With DFT-HSE06, we obtain for HgF2 (P-62m) a calculated minimum vertical gap between the valence and conduction bands of 2.80 eV.
With DFT-HSE06, we obtain for BaTiO3 (P4bm) a calculated minimum vertical gap between the valence and conduction bands of 3.58 eV. Experimentally, BaTiO3 (P4mm) has a smallest direct gap of 3.05 eV (298 K, optical absorption).
Calculations on Sm$_{2}$O$_{2}$(CN$_{2}$) (P$\bar{3}$m1) with DFT-HSE06 (remark: 4f levels left out) yield a calculated minimum vertical gap between the valence and conduction bands of 5.11 eV.
With HSE06+D3, we obtain for Cd3S2Br2 (R-3m) a calculated minimum vertical gap between the valence and conduction bands of 2.36 eV, a theoretical density of 5.82 g/cc and an E$_{hull}$ (compound itself excluded from the hull) of 32 meV/atom.
With DFT-HSE06, we obtain for cesium hexafluoroplatinate(IV) (Cs$_{2}$PtF$_{6}$) (P$\bar{3}$m1) a calculated minimum vertical gap between the valence and conduction bands of 4.98 eV.
With DFT-HSE06, we obtain for ThSe2 (P4/n) a calculated minimum vertical gap between the valence and conduction bands of 1.78 eV.
With DFT-HSE06, we obtain for cubic perovskite lithium barium hydride a calculated minimum vertical gap between the valence and conduction bands of 3.65 eV.
Calculations on Li3AgNb4O12 (R3) with DFT-HSE06 yield a calculated minimum vertical gap between the valence and conduction bands of 4.05 eV.
With DFT-HSE06, we obtain for TlPb$_{2}$BiTe$_{4}$ (Cmmm) a calculated minimum vertical gap between the valence and conduction bands of 0.83 eV.
With DFT-HSE06, we obtain for RbAu (Fm-3m) a calculated minimum vertical gap between the valence and conduction bands of 2.56 eV.
With r²SCAN+rVV10, we obtain for K$_{2}$TeSe$_{4}$ (C2/m) a calculated minimum vertical gap between the valence and conduction bands of 1.16 eV.
Calculations on silver mercury iodide (Ag$_{2}$HgI$_{4}$) (I$\bar{4}$2m) with DFT-r2SCAN yield a calculated minimum vertical gap between the valence and conduction bands of 1.56 eV. In experiments on Ag2HgI4 (I-4), the band gap is 2.45 eV (nanostructure, diffuse reflectance).
With DFT-HSE06, we obtain for TlAcTe$_{2}$ (I4$_{1}$/amd) a calculated minimum vertical gap between the valence and conduction bands of 2.00 eV.
With DFT-PBEsol, we obtain for CsLaO2 (P63/mmc) a calculated minimum vertical gap between the valence and conduction bands of 2.90 eV.
With DFT-HSE06, we obtain for anatase hafnia (I4$_{1}$/amd) a calculated minimum vertical gap between the valence and conduction bands of 6.39 eV. In experiments on HfO2 (phase not stated), the smallest direct gap is 5.9 eV.
With DFT-HSE06, we obtain for SrBrCl (Pnma) a calculated minimum vertical gap between the valence and conduction bands of 5.88 eV.
With r²SCAN+U, we obtain for CeMoBO$_{6}$ (P2$_{1}$/c) a calculated minimum vertical gap between the valence and conduction bands of 1.49 eV.
With r²SCAN+rVV10, we obtain for MgZr$_{2}$I$_{4}$Cl$_{2}$ (P$\bar{3}$m1) a calculated minimum vertical gap between the valence and conduction bands of 1.40 eV.
Calculations on wurtzite cadmium sulphide (P6$_{3}$mc) with HSE06+D3 yield a calculated minimum vertical gap between the valence and conduction bands of 2.28 eV, a theoretical density of 4.89 g/cc and an E$_{hull}$ (compound itself excluded from the hull) of -379 meV/atom. Experimentally, it has a band gap of 2.4 eV (greenockite) and a density of 4.9 g/cm³.
With DFT-HSE06, we obtain for mercurous tungstate (Hg$_{2}$WO$_{4}$) (I222) a calculated minimum vertical gap between the valence and conduction bands of 3.32 eV.
Calculations on NaBeAs (P6$_{3}$/mmc) with DFT-HSE06 yield a calculated minimum vertical gap between the valence and conduction bands of 2.11 eV, a theoretical density of 3.16 g/cc and an E$_{hull}$ (compound itself excluded from the hull) of -107 meV/atom. Experiment gives it a density of 3.16 g/cm³ (Ni2In type, directly measured density).
Calculations on hexagonal lanthanum oxysulfide (P$\bar{3}$m1) with DFT-HSE06 yield a calculated minimum vertical gap between the valence and conduction bands of 4.45 eV.
With r²SCAN+rVV10, we obtain for potassium metagermanate (K$_{2}$GeO$_{3}$) (Cmc2$_{1}$) a calculated minimum vertical gap between the valence and conduction bands of 3.86 eV.
With DFT-r2SCAN, we obtain for spinel MgRh$_{2}$O$_{4}$ a calculated minimum vertical gap between the valence and conduction bands of 1.59 eV.